First-principles data

The neutral Te vacancy in ordered GeS$_{0.25}$Se$_{0.5}$Te$_{0.25}$ in No. 6 (32-site supercell, all Δμ = 0 relative to the elemental phases) was studied in r2SCAN+rVV10, where its defect formation energy equals 1.8 eV.

Within DFT-PBE, the neutral O vacancy (2-fold site) in Sr$_{3}$As$_{2}$O$_{8}$ in No. 166 (52-site supercell, all Δμ = 0 relative to the elemental phases) is found to have a defect formation energy of 2.6 eV.

Within DFT (r2SCAN), ZrGe$_{2}$Si$_{3}$O$_{12}$ in No. 1 (remark: doubtful) is found to have a hole mass (harmonic mean over directions) of 7.221 m_e.

S-site Cl in ordered Hg$_{0.5}$Cd$_{0.5}$S$_{0.5}$Te$_{0.5}$ in No. 115 (1 in every 8 substituted) was studied in DFT-PBE, where its calculated gap between filled and empty levels equals 0.000 eV.

Within DFT-PBE, Ca-site Zr in CaPt$_{5}$ in No. 191 (1 in every 6 substituted) is found to have a density of states within about 0.4 eV of the Fermi level of 0.668 states/eV per atom.

Zn-site Mn (site 4 of 4) in CdZn$_{2}$O$_{3}$ in No. 8 (25% Mn-doped) was studied in AM05+U, where its net spin moment of the cell equals 4.98 μB and its largest spin moment on one atom equals 4.525 μB.

Within PW91, the (10-10) wurtzite tin carbide surface (H-terminated 15.4 Å slab) is found to have an ionization potential of 4.4 eV.

Within rev-vdW-DF2, a two-dimensional crystal of SnSTe in No. 156 (4-layer slab) is found to have a density of states within about 0.2 eV of the Fermi level of 0.392 states/eV per atom.

A neutral O vacancy (3-fold site) in monoclinic ZrO2 in P21/c (24-atom cell) was studied in HSE06@PBE, where its calculated widest gap near the Fermi level equals 3.820 eV and its calculated gap between filled and empty levels equals 1.500 eV. As measured, undoped ZrO2 (monoclinic, P21/c) has a band gap of 5.83 eV (direct).

Within DFT-PBEsol, Ti$_{3}$Co$_{3}$SiGe$_{2}$ in No. 174 (remark: doubtful: it includes the strain energy of another functional's geometry) is found to have an energy of formation of -0.7 eV per atom.

Within DFT-PBEsol, the (001) NbV$_{2}$Si$_{6}$ surface in No. 21 (12.8 Å slab) is found to have a mean distance to the nearest neighbour of 2.482 Å, a distance between the film's outermost nuclei of 10.87 Å and a shortest distance between two atoms of 2.424 Å.

ReWS3Se in P3m1 was studied in PBE+D3(BJ), where its lattice constant a equals 3.218 Å, its lattice constant c equals 12.05 Å, its density equals 8.379 g/cm³, its mean distance to the nearest neighbour equals 2.420 Å, its mean distance from W to its 6 nearest neighbours equals 2.473 Å and its mean distance from Re to its 6 nearest neighbours equals 2.387 Å.

The neutral Cd vacancy in CdScInO$_{4}$ in No. 160 (28-site supercell) was studied in DFT-PBE, where its net spin moment of the cell equals 2 μB and its largest spin moment on one atom equals 0.441 μB.

Within DFT (r2SCAN), the (001) MgCuAl$_{2}$ surface in No. 63 (3.6 Å slab) (remark: doubtful: it includes the strain energy of another functional's geometry) is found to have a surface energy of 1.6 J/m².

ordered HgS$_{0.5}$Se$_{0.5}$ in No. 156 was studied in PET-OMAD-S (machine-learned potential), where its energy of formation equals -0.2 eV per atom.

the (100) ordered Zr$_{0.5}$Ti$_{0.5}$O$_{2}$ surface in No. 119 (7.8 Å slab) was studied in hybrid DFT (HSE06), where its calculated band gap equals 4.5 eV. As measured, bulk Zr0.5Ti0.5O2 (alloy, Pbcn) has a band gap of 3.65 eV (diffuse reflectance at room temperature).